Computed values

CdGeIn2O6 (No. 146) was studied in GGA-PBEsol, where its electron effective mass equals 0.16 mₑ. Within HSE06@PBE, Ga3B3N5As (Cm) (+2.4% uniaxial strain along [100], other dimensions held) is found to have a theoretical band-gap energy of 1.2 eV. Within GGA-PBE, cubic perovskite F3KMn (No. 221) is found to have a volume per atom of 15 Å³ per atom. Measurements on it find a volume of 14.68 Å³/atom (240 K, diffraction). Within Stillinger-Weber (force field), HgSTeZn (No. 156) ((0001) biaxial strain, ε = +1.5%) is found to have a volume per atom of 27 Å³ per atom. Within SevenNet-0 (machine-learned potential), In6Se7 (No. 11) (+2% uniaxial deformation along [100]) is found to have a volume per atom of 27 Å³ per atom. In experiments on unstrained In6Se7 (P21), the volume is 25.55 Å³/atom (diffraction). Co6TiW (No. 123) ((001) biaxial strain, ε = +0.75%) was studied in PET-OMat-S (machine-learned potential), where its volume per atom equals 12 Å³ per atom. Br6CdGe2 (No. 164) was studied in LDA, where its heat of formation equals -1.0 eV/atom. Within GFN1-xTB (tight binding), Al4As2PSb (No. 25) (remark: without LO-TO splitting) is found to have a highest-frequency Γ mode without LO–TO splitting of 413 1/cm. Within rev-vdW-DF2, HfSiN2O (Cc) (remark: doubtful) is found to have a mh* (harmonic average over directions) of 1.892 mₑ. Within GGA-PBE, Cu2GaO8Sc3 (No. 166) is found to have a volume per atom of 12 Å³ per atom. A 2D form of Hf2S3Se3 was studied in GGA-PBE, where its unit-cell edge length a equals 3.685 angstrom, its unit cell dimension b equals 5.323 angstrom, its mean distance to the closest neighbouring atom equals 2.451 angstrom and its thickness between the outermost atoms equals 6.094 angstrom. Within GGA-PBEsol, rock salt CsF (No. 225) ((001) biaxial strain, ε = +4.5%) is found to have a static dielectric constant ε0 of 19. Experimentally, unstrained CsF (NaCl structure, Fm-3m) has a static permittivity of 8.08 (300 K, 500 Hz to 20 MHz). δ-H2Ti (No. 225) was studied in BLYP, where its density of states N(E) averaged over approximately EF ± 0.2 eV equals 0.626 states/eV per atom and its Fermi-surface average of vF equals 1.819 10⁵ m/s. FeNi2Sn3 (No. 65) was studied in MACE-MPA-0 (machine-learned potential), where its bulk modulus equals 110 GPa. Within GW (G₀W₀@LDA), O3SrZr (No. 99) (using the SrTiO3 cell parameters) is found to have a theoretical minimum direct band gap of 5.541 eV. Within GGA-PBE, PbSe2Zn (No. 186) is found to have an electron effective mass of 0.26 mₑ.